Computed values

According to HSE, Hf2Ni2Au (P4/mbm) (-1% biaxial strain in the (100) plane) has a volume of 15.7 Å³ per atom.

According to HSEsol, Sc2TaCo (Imm2) ((010)-plane biaxial strain: +1%) has a volume of 17.9 Å³ per atom.

At the PET-OMat-S (machine-learned potential) level, Al2B3As3Sb2 (Imm2) shows a volume of 19.5 Å³ per atom.

According to r²SCAN, NbW8 (I4/mmm) ((001)-plane biaxial strain: -1.5%) has a volume of 15.9 Å³ per atom.

At the GGA-PBEsol level, Si-III shows a volume of 18.0 Å³ per atom. When it is measured, the volume is 18.26 Å³/atom (diffraction).

According to LAK, GeSnTe2 (P4/mmm) has a volume of 31.7 Å³ per atom.

At the HSE level, ZrTi3B2 (P-1) ((100)-plane biaxial strain: -1.5%) shows a volume of 13.5 Å³ per atom.

According to MACE-MPA-0 (machine-learned potential), Pb4Zn4S7Se (P3m1) has a volume of 27.6 Å³ per atom.

At the r²SCAN+D3(BJ) level, C18H12N4 (P-1) (under 2 GPa pressure) shows a volume of 9.3 Å³ per atom. Experimentally, C18H12N4 (P-1) at ambient pressure has a volume of 11.19 Å³/atom (295 K, diffraction).

At the r²SCAN+rVV10 level, COS (R3m) ((10-10)-plane biaxial strain: -1%) shows a volume of 19.5 Å³ per atom.

According to GGA-PBEsol, CoCu4In (F-43m) ((001)-plane biaxial strain: -0.8%) has a volume of 12.8 Å³ per atom.

According to GGA-PBEsol, Cu2AlGaSSe3 (P1) has a volume of 20.6 Å³ per atom.